Benchmark for LaNbO3(TeO3) (P-1)

### Volume
| source | value | notes |
|---|---|---|
| r2SCAN | 14.55 Å³/atom | calculated |
| HSE06 | 14.51 Å³/atom | calculated |
| expt. | 14.45 Å³/atom | diffraction |